First-principles data

compound & symmetry & case & functional & remark & result & observed \\
\hline
zincblende gallium(III) arsenide & - & - & Tersoff (force field) & - & bulk modulus B$_0$ 74 GPa & bulk modulus 75.5 GPa (300 K, adiabatic) \\
Si$_5$GeN$_8$ & No. 6 & +3% biaxial strain in the (001) plane & GFN1-xTB (tight binding) & - & harmonic average of the effective mass of holes over crystal directions 1.812 m0; energy relative to the unstrained structure 19.97 meV/atom; avg. in-plane stress (+ = tension) 9.011 GPa & - \\
Nb3WO8 & C2/m & +1.5% uniaxial strain along [010], other dimensions held & DFT (PBE) & - & energy relative to the unstrained structure 3.319 meV/atom; axial stress under uniaxial loading (tensile positive) 5.200 GPa & - \\
lanthanum yttriate (LaYO$_3$) & No. 156 & -3.6% biaxial strain in the (0001) plane & rev-vdW-DF2 & - & calculated minimum vertical band gap 4.351 eV & - \\
potassium orthostannate (K$_4$SnO$_4$) & No. 2 & - & DFT (PBEsol) & - & volume per atom 20 Å^3/atom & volume 19.83 Å³/atom (diffraction) \\
InGa$_2$Al$_2$As$_5$ & No. 119 & +3% biaxial strain in the (001) plane, other dimensions held & revPBE & - & energy relative to the unstrained structure 17.53 meV/atom; avg. in-plane stress (+ = tension) 3.322 GPa & - \\
θ-Al2O3 & C2/m & -0.8% biaxial strain in the (001) plane & SCAN & - & calculated minimum vertical band gap 5.820 eV & unstrained Al2O3 (α, R-3c): band gap 8.7 eV (single crystal) \\
ZrVWC$_2$ & No. 160 & - & RPBE & - & calculated band gap 0.0 eV & - \\
ThSb2 & P4/nmm & +1.5% biaxial strain in the (110) plane, other dimensions held & DFT (PBEsol) & without LO-TO splitting & highest optical phonon frequency at Γ 142 cm-1 & - \\
AlCl3 & C2/m & uniaxially strained by -1% along [010] & PBE+D3(BJ) & - & static dielectric constant ε$_0$ 6 & - \\
CdGeN2 & P3m1 & +1% biaxial strain in the (0001) plane & DFT (PBE) & - & a 3.360 Å; c lattice constant 5.794 Å; volumetric mass density 6.245 g/cm^3; average nearest-neighbor distance 1.956 Å; ε$_⊥$ (normal to the (0001) plane) -0.532 % & - \\
MgPbZn2Te4 & P-4m2 & - & PBE+D3 & - & volume per atom 34 Å^3/atom & - \\
zirconium diphosphide (ZrP$_2$) & No. 191 & - & DFT (PBEsol) & - & volumetric mass density 5.325 g/cm^3; average nearest-neighbor distance 2.523 Å; a 4.060 Å; c lattice constant 3.347 Å; average Zr-site bond length (12 nearest neighbors) 2.880 Å & ZrP2 (Pnma): density 5.098 g/cm³ (X-ray) \\
ZnSiN2 & P3m1 & +1% uniaxial strain along [0001] & WC & - & calculated minimum vertical band gap 0.661 eV & - \\
NaInTe2 & I4/mcm & at 1 GPa & PBE0 & - & calculated band gap 1.9 eV & - \\
SnGeO$_4$ & No. 65 & +1% uniaxial strain along [100] & DFT (PBE) & - & volume per atom 11 Å^3/atom & - \\
TaVP$_2$ & No. 123 & - & PET-OMat-S (machine-learned potential) & not the ground state & wavenumber of the lowest-lying optical phonon at the Brillouin zone centre (negative if imaginary) -128.6 cm-1 & - \\
Ge$_3$Si$_3$N$_8$ & No. 44 & +2% biaxial strain in the (001) plane, other dimensions held & GLLB-SC & - & conduction-band effective mass 0.40 m0 & - \\
PbAl$_2$ZrO$_6$ & No. 155 & on the lattice of BaAl2ZrO6 & DFT (r2SCAN) & - & calculated band gap 2.6 eV & - \\
Cu$_9$InSnSb & No. 99 & - & MACE-MPA-0 (machine-learned potential) & - & volume per atom 15 Å^3/atom & - \\
WMo$_5$ & No. 12 & +3% biaxial strain in the (100) plane & DFT (r2SCAN) & - & a 9.377 Å; unit cell dimension b 4.603 Å; c lattice constant 5.631 Å; volumetric mass density 11.27 g/cm^3; average nearest-neighbor distance 2.675 Å; min. W–1NN distance 2.683 Å & - \\
aluminium phosphide (AlP) & No. 216 & on the lattice of AlAs & DFT (r2SCAN) & - & calculated minimum vertical band gap 2.954 eV & unstrained AlP (cubic, F-43m): smallest direct gap 3.6 eV (4.2 K, at Γ point) \\
Li$_4$Cl$_3$Br & No. 12 & - & PET-OMat-S+D3(BJ) (machine-learned potential) & - & volume per atom 17 Å^3/atom & - \\
Mn$_2$TeSe$_2$O$_8$ & No. 15 & - & PBE+U & - & formation energy -1.6 eV per atom & - \\
La$_2$YCu$_3$O$_6$ & No. 12 & on the lattice of YIn2Cu3O6 & hybrid DFT (HSE06) & - & calculated band gap 3.7 eV & - \\
C$_5$Si & No. 156 & -0.75% biaxial strain in the (0001) plane & DFT (PBE) & - & harmonic average of the effective mass of holes over crystal directions 0.530 m0 & - \\
Zr$_2$HfCN$_2$ & No. 139 & - & MACE-MPA-0 (machine-learned potential) & - & formation energy -1.6 eV per atom & - \\
Sr$_3$Fe$_2$Ni$_4$P$_6$ & No. 71 & - & DFT (PBE) & - & volume per atom 17 Å^3/atom & - \\
WMoN$_2$ & No. 164 & +2% biaxial strain in the (10-10) plane, other dimensions held & DFT (PBEsol) & - & average nearest-neighbor distance 2.192 Å; min. Mo–1NN distance 2.203 Å; distance from Mo to its farthest first-shell neighbor 2.208 Å & - \\
Sr$_2$MnMoO$_6$ & No. 225 & at 2 GPa & DFT (PBEsol) & - & calculated band gap 0.0 eV & - \\
CsCl-type VRu & - & - & PET-OMAD-S (machine-learned potential) & - & formation energy -0.2 eV per atom & - \\
SnSi2O6 & C2 & +3.6% shear strain between [001] and [010] & DFT (PBEsol) & - & average nearest-neighbor distance 1.662 Å; min. Si–1NN distance 1.622 Å; distance from Si to its farthest first-shell neighbor 1.640 Å & - \\